| formula | symmetry | functional | result | experimental value |
|---|---|---|---|---|
| monoclinic CmPN<sub>2</sub> | C2/c, monoclinic | HSE06 | computed minimum direct energy gap 2.51 eV; computed fundamental gap including spin–orbit effects 1.85 eV | - |
| Y2SiBr2 | R-3m | HSE06 | computed minimum direct energy gap 0.88 eV; computed fundamental gap including spin–orbit effects 0.39 eV | - |
| monoclinic RbPuO(AsO<sub>4</sub>) | C2/c, monoclinic | HSE06 | computed minimum direct energy gap 2.74 eV | - |
| monoclinic Ca<sub>2</sub>BiTaO<sub>6</sub> | P2<sub>1</sub>/m, monoclinic | HSE06 | computed minimum direct energy gap 2.74 eV; computed fundamental gap including spin–orbit effects 2.20 eV; computed min. direct gap (incl. SOC) 2.34 eV | - |
| orthorhombic sodium tetrachlorogallate | P2<sub>1</sub>2<sub>1</sub>2<sub>1</sub>, orthorhombic | HSE06 | computed minimum direct energy gap 5.89 eV; computed fundamental gap including spin–orbit effects 5.87 eV | - |
| Tl2TiCl4F2 | C2/m | HSE06 | computed minimum direct energy gap 3.18 eV; computed fundamental gap including spin–orbit effects 2.95 eV; computed min. direct gap (incl. SOC) 3.17 eV | - |
| hexagonal beryllia | P6<sub>3</sub>/m, hexagonal | HSE06 | computed minimum direct energy gap 8.34 eV; computed fundamental gap including spin–orbit effects 8.31 eV | BeO (P63mc): band gap 10.5 eV, band gap 10.6 eV |
| rhombohedral Rb<sub>3</sub>Sr<sub>3</sub>IO<sub>8</sub> | R-3m, rhombohedral | r²SCAN | computed minimum direct energy gap 0.80 eV; computed fundamental gap including spin–orbit effects 0.80 eV | - |
| Cs2SnBr5Cl | I4mm | HSE06 | computed minimum direct energy gap 2.46 eV; computed fundamental gap including spin–orbit effects 2.38 eV; computed min. direct gap (incl. SOC) 2.38 eV | - |
| cubic NaRaIrH<sub>6</sub> | F-43m, cubic | HSE06 | computed minimum direct energy gap 4.56 eV; computed fundamental gap including spin–orbit effects 4.18 eV; computed min. direct gap (incl. SOC) 4.25 eV | - |
| orthorhombic La<sub>2</sub>BiCuS<sub>5</sub> | Pnma, orthorhombic | HSE06 | computed minimum direct energy gap 1.70 eV; computed fundamental gap including spin–orbit effects 1.59 eV; computed min. direct gap (incl. SOC) 1.61 eV | - |
| tetragonal RbNa<sub>2</sub>TaO<sub>4</sub> | I-42m, tetragonal | r²SCAN | computed minimum direct energy gap 4.72 eV; computed fundamental gap including spin–orbit effects 4.60 eV | - |
| triclinic KAg<sub>2</sub>PtF<sub>8</sub> | P-1, triclinic | HSE06 | computed minimum direct energy gap 1.36 eV; computed fundamental gap including spin–orbit effects 1.31 eV | - |
| CoSCl | Pmmn | HSE06 | computed minimum direct energy gap 1.30 eV; computed fundamental gap including spin–orbit effects 1.18 eV; computed min. direct gap (incl. SOC) 1.30 eV | - |
| orthorhombic Sr<sub>2</sub>Sb<sub>2</sub>Se<sub>5</sub> | Ima2, orthorhombic | HSE06 | computed minimum direct energy gap 0.76 eV; computed fundamental gap including spin–orbit effects 0.66 eV; computed min. direct gap (incl. SOC) 0.69 eV | - |
| Mg3TcH7 | P63/mmc | HSE06 | computed minimum direct energy gap 3.83 eV; computed fundamental gap including spin–orbit effects 3.78 eV | - |
| triclinic Zr<sub>4</sub>O<sub>5</sub>N<sub>2</sub> | P1, triclinic | r²SCAN | computed minimum direct energy gap 3.10 eV | - |
| monoclinic C<sub>6</sub>H<sub>5</sub>FN<sub>2</sub>O<sub>4</sub> | Pc, monoclinic | HSE06 | computed minimum direct energy gap 4.66 eV; computed fundamental gap including spin–orbit effects 4.63 eV | - |
| rhombohedral RbYbO<sub>2</sub> | R-3m, rhombohedral | HSE06 | computed minimum direct energy gap 4.90 eV | - |
| trigonal Na<sub>2</sub>CeN<sub>2</sub> | P-3m1, trigonal | HSE06 | computed minimum direct energy gap 2.87 eV; computed fundamental gap including spin–orbit effects 2.78 eV | - |
| orthorhombic ZnNiPt<sub>2</sub>O<sub>6</sub> | Cmmm, orthorhombic | r2SCAN+U | computed minimum direct energy gap 1.57 eV; computed fundamental gap including spin–orbit effects 1.23 eV; computed min. direct gap (incl. SOC) 1.58 eV | - |
| monoclinic Cs<sub>2</sub>Ce<sub>2</sub>CdS<sub>6</sub> | C2/m, monoclinic | r2SCAN+rVV10 | computed minimum direct energy gap 1.41 eV | - |
| β-trilithium hexafluoroaluminate | - | r²SCAN | computed minimum direct energy gap 9.02 eV | - |
| rhombohedral lanthanum gallate | - | GW (G₀W₀@r2SCAN) | computed minimum direct energy gap 6.02 eV; Z<sub>VBM</sub> 0.78; Z factor at the conduction band edge 0.83; computed fundamental gap including spin–orbit effects 5.91 eV; computed min. direct gap (incl. SOC) 6.01 eV | LaGaO3 (Pnma): band gap 4.4 eV; LaGaO3 (orthorhombic perovskite, Pnma): band gap 4.4 eV |
| tetragonal ZnIn<sub>2</sub>SnAs<sub>4</sub> | I-42m, tetragonal | HSE06 | computed minimum direct energy gap 0.56 eV; computed fundamental gap including spin–orbit effects 0.43 eV; computed min. direct gap (incl. SOC) 0.43 eV | - |
| monoclinic C<sub>15</sub>H<sub>6</sub>F<sub>4</sub>INO | P2<sub>1</sub>, monoclinic | HSE06 | computed minimum direct energy gap 3.72 eV; computed fundamental gap including spin–orbit effects 3.70 eV; computed min. direct gap (incl. SOC) 3.70 eV | - |
| cubic La<sub>3</sub>YN<sub>4</sub> | Pm-3m, cubic | HSE06 | computed minimum direct energy gap 0.64 eV; computed fundamental gap including spin–orbit effects 0.48 eV; computed min. direct gap (incl. SOC) 0.48 eV | - |
| monoclinic MnFeCl<sub>6</sub> | C2/m, monoclinic | HSE06 | computed minimum direct energy gap 1.85 eV | - |
| orthorhombic K<sub>2</sub>ZnO<sub>2</sub> | Ibam, orthorhombic | GW (G₀W₀@r2SCAN) | computed minimum direct energy gap 4.49 eV; Z<sub>VBM</sub> 0.76; Z factor at the conduction band edge 0.84; computed fundamental gap including spin–orbit effects 4.49 eV; computed min. direct gap (incl. SOC) 4.49 eV | - |
| KLaPdO3 | C2/m | HSE06 | computed minimum direct energy gap 2.56 eV; computed fundamental gap including spin–orbit effects 2.18 eV | - |
| AgAuAl2Te4 | I-42m | HSE06 | computed minimum direct energy gap 1.16 eV; computed fundamental gap including spin–orbit effects 0.96 eV; computed min. direct gap (incl. SOC) 0.96 eV | - |
| monoclinic BaTeF<sub>6</sub> | P2<sub>1</sub>/c, monoclinic | HSE06 | computed minimum direct energy gap 6.65 eV; computed fundamental gap including spin–orbit effects 6.50 eV; computed min. direct gap (incl. SOC) 6.50 eV | - |